We ran GGA-PBEsol on low quartz (silica) and found that its volume per atom is 12.8 A^3/atom. When it is measured, the volume is 12.58 Å³/atom (diffraction). We ran GGA-PBEsol on LaRu₃Si₂ (space group #191) and found that its volume per atom is 16.3 A^3/atom. As measured, LaRu3Si2 (P63/m) has a volume of 16.55 Å³/atom (diffraction). We ran GGA-PBEsol on NbMnCo₃Cu₃ (space group #115) (remark: doubtful) and found that its density of states within about 0.2 eV of the Fermi energy is 0.491 states/eV per atom and its spin polarization P close to the Fermi level is -28.26 %. We ran MACE-MPA-0 (machine-learned potential) on GeZr₃O₈ (space group #47) (remark: without LO-TO splitting) and found that its highest optical phonon frequency at Γ is 649 cm⁻¹.